Computed values

Compound & Space group & System & Theory & Remark & Result & expt. \\
\hline
arsenic tritelluride & - & two-dimensional structure & DFT-HSE06 & - & computed widest DOS gap near the Fermi level E_F 0.938 eV; computed highest occupied to lowest unoccupied eigenvalue gap 0.938 eV & - \\
MgGeAs2 & I-42d & Se substituting for Ge, 1 in 8 & mBJ & - & computed widest DOS gap near the Fermi level E_F 0.600 eV; computed highest occupied to lowest unoccupied eigenvalue gap 0.600 eV & - \\
wolframite InTaO4 & P2/c & Sc substituting for In, 1 in 4 & DFT-HSE06 & - & computed widest DOS gap near the Fermi level E_F 5.356 eV; computed highest occupied to lowest unoccupied eigenvalue gap 5.356 eV & - \\
HgTe & F-43m & Sn substituting for Hg, 1 in 16 & DFT-HSE06 & - & computed widest DOS gap near the Fermi level E_F 0.374 eV; computed highest occupied to lowest unoccupied eigenvalue gap 0.374 eV & undoped HgTe (F-43m): band gap = 0 eV (a semimetal, at an unstated temperature) \\
Na3CoO2 & P42/mnm & Mg_Na defect (11-fold site), substituted fraction x = 1/24 & DFT-PBEsol & - & computed widest DOS gap near the Fermi level E_F 0.525 eV; computed highest occupied to lowest unoccupied eigenvalue gap 0.000 eV & - \\
zinc sulphide & Cm & Ru_Zn defect (site 3 of 5), substituted fraction x = 1/15 & DFT-HSE06 & doubtful: a missing or small moment may come from starting with too little spin, or none & computed widest DOS gap near the Fermi level E_F 0.533 eV; computed highest occupied to lowest unoccupied eigenvalue gap 0.000 eV; total spin magnetic moment of the cell 2 Bohr magnetons; maximum spin magnetic moment on a single atom 1.378 Bohr magnetons & undoped ZnS (sphalerite, F-43m): band gap = 3.54 eV (298 K) \\
β-TaNO & - & As_N defect, substituted fraction x = 1/16 & CAM-B3LYP & doubtful: the cell isn't fully relaxed & computed widest DOS gap near the Fermi level E_F 4.904 eV; computed highest occupied to lowest unoccupied eigenvalue gap 4.904 eV & undoped TaNO (P21/c): band gap = 2.5 eV \\
InGa3Al2Sb6 & C2 & neutral Ga vacancy (site 2 of 3), 36-atom cell & DFT-HSE06 & - & computed widest DOS gap near the Fermi level E_F 0.702 eV; computed highest occupied to lowest unoccupied eigenvalue gap 0.000 eV & - \\
orthorhombic ZnSiN2 & Pna21 & - & M05 & - & computed widest DOS gap near the Fermi level E_F 6.005 eV; computed highest occupied to lowest unoccupied eigenvalue gap 6.005 eV & - \\
Rb2LiLuCl6 & Fm-3m & Vac_Lu× defect, 40-site supercell & RS-DDH & - & computed widest DOS gap near the Fermi level E_F 3.148 eV; total spin magnetic moment of the cell 1 Bohr magnetons; maximum spin magnetic moment on a single atom 0.273 Bohr magnetons & - \\
K2RuF2Cl4 & C2/m & neutral H interstitial, 36-atom cell & LC-ωPBE & - & computed widest DOS gap near the Fermi level E_F 7.152 eV; computed highest occupied to lowest unoccupied eigenvalue gap 7.152 eV; total spin magnetic moment of the cell 9 Bohr magnetons; maximum spin magnetic moment on a single atom 1.414 Bohr magnetons & - \\
Ba2CdPoO6 & Fm-3m & P_Po defect, substituted fraction x = 1/4 & DFT-HSE06 & - & computed widest DOS gap near the Fermi level E_F 1.533 eV; computed highest occupied to lowest unoccupied eigenvalue gap 0.422 eV; total spin magnetic moment of the cell 1 Bohr magnetons; maximum spin magnetic moment on a single atom 0.157 Bohr magnetons & - \\
MgBeCd2Te4 & Cm & - & DFT-HSE06 & - & computed widest DOS gap near the Fermi level E_F 2.261 eV; computed highest occupied to lowest unoccupied eigenvalue gap 2.261 eV & - \\
K2PbO3 & Cmc21 & - & DFT (LDA) & - & computed widest DOS gap near the Fermi level E_F 1.409 eV; computed highest occupied to lowest unoccupied eigenvalue gap 1.409 eV & - \\
Cu2HgSiS2Te2 & C2 & Br_S defect, substituted fraction x = 1/8 & DFT-r2SCAN & - & computed widest DOS gap near the Fermi level E_F 0.289 eV; computed highest occupied to lowest unoccupied eigenvalue gap 0.000 eV & - \\
Ga4Al2AsSb5 & P1 & Ga_Al× defect (next to 4 Sb), 36-site supercell & CAM-B3LYP+SOC & - & computed widest DOS gap near the Fermi level E_F 2.493 eV; computed highest occupied to lowest unoccupied eigenvalue gap 2.493 eV & - \\
Ca3Sn2O7 & Cmc21 & N substituting for O (next to 2 Ca and 2 Sn), 1 in 14 & DD-r2SCANH & - & computed widest DOS gap near the Fermi level E_F 3.943 eV; computed highest occupied to lowest unoccupied eigenvalue gap 3.943 eV; total spin magnetic moment of the cell 1 Bohr magnetons; maximum spin magnetic moment on a single atom 0.605 Bohr magnetons & - \\
Ca6S5 & C2/m & Vac_S× defect (site 2 of 3), 33-site supercell & DFT-PBEsol & - & computed widest DOS gap near the Fermi level E_F 1.656 eV; computed highest occupied to lowest unoccupied eigenvalue gap 0.000 eV & - \\
Cs2LuAgBr6 & Fm-3m & - & DFT-HSE06 & - & computed widest DOS gap near the Fermi level E_F 4.324 eV; computed highest occupied to lowest unoccupied eigenvalue gap 4.324 eV & - \\
In5Ga2P4As3 & Cm & - & PBEsol+D3(BJ) & - & computed widest DOS gap near the Fermi level E_F 0.288 eV; computed highest occupied to lowest unoccupied eigenvalue gap 0.288 eV & - \\
tetragonal scheelite BVO & I41/a & - & r2SCAN+D3(BJ)-ATM & - & computed widest DOS gap near the Fermi level E_F 2.394 eV; computed highest occupied to lowest unoccupied eigenvalue gap 2.394 eV & - \\
KTlSe2 & I4/mcm & Ne_i× defect, 32-site supercell & RS-DDH & - & computed widest DOS gap near the Fermi level E_F 1.967 eV; computed highest occupied to lowest unoccupied eigenvalue gap 1.967 eV & - \\
TlSbSe2 & P1 & As_Se defect (site 2 of 4), substituted fraction x = 1/24 & DFT-r2SCAN & - & computed widest DOS gap near the Fermi level E_F 0.591 eV; computed highest occupied to lowest unoccupied eigenvalue gap 0.164 eV & undoped TlSbSe2 (monoclinic, P21): band gap = 0.82 eV (single crystal) \\
Ba5CrN5 & C2/m & La_Ba defect (site 2 of 4), substituted fraction x = 1/20 & DFT-r2SCAN & - & computed widest DOS gap near the Fermi level E_F 0.373 eV; computed highest occupied to lowest unoccupied eigenvalue gap 0.000 eV & - \\
clausthalite (lead selenide) & - & - & optPBE-vdW & - & computed widest DOS gap near the Fermi level E_F 0.534 eV; computed highest occupied to lowest unoccupied eigenvalue gap 0.534 eV & band gap = 0.27 eV (cubic, 300 K) \\
Hf2ZrSnSe8 & P2/m & As_Se defect (site 3 of 4), substituted fraction x = 1/16 & HSE06+D3(BJ) & - & computed widest DOS gap near the Fermi level E_F 0.223 eV; computed highest occupied to lowest unoccupied eigenvalue gap 0.000 eV & - \\
InAl3PAs3 & Pmm2 & P_In× defect, 32-site supercell & DFT-r2SCAN & - & computed widest DOS gap near the Fermi level E_F 0.451 eV & - \\
monoclinic ZrO2 & P21/c & - & GW (G0W0@r2SCAN) & - & computed widest DOS gap near the Fermi level E_F 5.238 eV; computed highest occupied to lowest unoccupied eigenvalue gap 5.238 eV & band gap = 5.5 eV \\
LiLaC2O6 & C2/c & Cl_O defect (site 3 of 3), substituted fraction x = 1/24 & r2SCAN+D3(BJ) & - & computed widest DOS gap near the Fermi level E_F 2.279 eV; computed highest occupied to lowest unoccupied eigenvalue gap 2.279 eV & - \\
YAG (Y3Al5O12) & Ia-3d & Hf substituting for Y, 1 in 12 & HSE06+SOC & - & computed widest DOS gap near the Fermi level E_F 4.966 eV; computed highest occupied to lowest unoccupied eigenvalue gap 1.201 eV; total spin magnetic moment of the cell 0.993 Bohr magnetons; maximum spin magnetic moment on a single atom 0.525 Bohr magnetons; largest orbital moment magnitude on any atom 0.039 Bohr magnetons & undoped Y3Al5O12 (Ia-3d): band gap = 8.0 eV \\
wurtzite beryllium oxide & P63mc & P_O defect, x_P = 4.17% & r2SCAN-L & - & computed widest DOS gap near the Fermi level E_F 5.123 eV; computed highest occupied to lowest unoccupied eigenvalue gap 0.000 eV & undoped BeO (wurtzite, P63mc): band gap = 10.5 eV (approximate value) \\
rhombohedral bismuth ferrite & - & Cr_Bi defect, substituted fraction x = 1/8 & HISS & - & computed widest DOS gap near the Fermi level E_F 3.978 eV; computed highest occupied to lowest unoccupied eigenvalue gap 3.978 eV; total spin magnetic moment of the cell 3 Bohr magnetons; maximum spin magnetic moment on a single atom 4.148 Bohr magnetons & - \\